First-principles data

Crystal & Symmetry & Functional & Lattice constant a [Å] & Lattice constant b [Å] & Lattice constant c [Å] & observed \\
\hline
CsB3O5 & P212121 & r2SCAN0 & 5.999 & 8.438 & 9.603 & a = 6.213, b = 8.521, c = 9.17 Å (diffraction, on the paper's own axes) \\